First-principles data

At the PET-OMat-S (machine-learned potential) level, C1 Se2 [P-3m1] (remark: doubtful: it includes the strain energy of another functional's geometry) shows a relative energy vs. the Pnma polymorph of 660.6 meV atom⁻¹.
At the DFT (r2SCAN) level, Cd3 Mg2 Se5 [Imm2] shows a formation energy of -1.04 eV atom⁻¹.
At the DFT-PBEsol level, Pd1 Si3 [Pmmn] (remark: doubtful) shows an electronic DOS in a window of about ±0.2 eV centered on the Fermi energy of 0.291 states/eV per atom.
At the hybrid DFT (HSE06) level, Mg4 Pb2 S1 Se5 [P3m1] shows a computed minimum vertical band gap of 1.984 eV and a hole conductivity effective mass (directional harmonic mean) of 1.311 m_e.
According to HSE06+D3, CO2 [R-3c] has a V/N of 15.2 A^3/atom. When CO2 (Pa-3) is measured, the volume is 14.82 Å³/atom (150 K, diffraction).
According to DFT (r2SCAN), Fe2 Ni2 Pt3 [Cm] (biaxial ε∥ = -1%, (010) plane) has a total magnetic moment per atom of 1.21 Bohr magnetons per atom.
At the MACE-MPA-0 (machine-learned potential) level, S1 Se1 Zn2 [R3m] shows a relative energy vs. the Cm polymorph of -1.04 meV atom⁻¹.
According to DFT-PBEsol, Ge1 Ni4 Zn2 Zr1 [P4/mmm] has an electronic DOS in a window of about ±0.2 eV centered on the Fermi energy of 0.589 states/eV per atom, a shear modulus (VRH average) of 47.00 GPa, a Young's modulus (Voigt–Reuss–Hill average) of 128.9 GPa, an elastic tensor component C11 of 266.1 GPa, an elastic tensor component C12 of 81.43 GPa and an elastic tensor component C13 of 155.7 GPa.
At the optPBE-vdW level, TiZnPt10P2 [I4/mmm] shows an electronic DOS in a window of about ±0.4 eV centered on the Fermi energy of 0.344 states/eV per atom.
At the DFT (r2SCAN) level, Cu1 V7 [I4/mmm] shows an electronic DOS in a window of about ±0.2 eV centered on the Fermi energy of 1.141 states/eV per atom, a shear modulus (VRH average) of 46.34 GPa, a Young's modulus (Voigt–Reuss–Hill average) of 128.6 GPa, an elastic tensor component C11 of 259.3 GPa, an elastic tensor component C12 of 158.4 GPa and an elastic tensor component C13 of 155.9 GPa.
At the rMS-RPBEl level, As2 Mn1 Ni1 Sr1 [I-4m2] shows a total magnetic moment per atom of 0.61 Bohr magnetons per atom.
At the SevenNet-l3i5 (machine-learned potential) level, Ir1 La1 Pt1 Si2 [P4/nmm] shows a V/N of 18.1 A^3/atom.
According to HISS, Fe1 Ir6 W1 [P4/mmm] has an electronic DOS in a window of about ±0.4 eV centered on the Fermi energy of 0.353 states/eV per atom and a maximum atom-resolved spin moment of 3.854 μ_B.
At the PET-OMat-S (machine-learned potential) level, CrRh [Pmma] (+3.6% shear strain between [010] and [001]) shows a strain energy of 4.253 meV atom⁻¹ and a shearing stress (τ) of 3.092 GPa.
At the PBEsol+SOC level, Fe2 Ga2 O5 [P-3m1] (AFM stacking of FM (11-20) layers) shows a total magnetic moment per atom of 0.00 Bohr magnetons per atom.
At the mTASK level, O8 P1 Sb1 Sc2 [Cmmm] shows an electron effective mass m* of 0.42 m_e.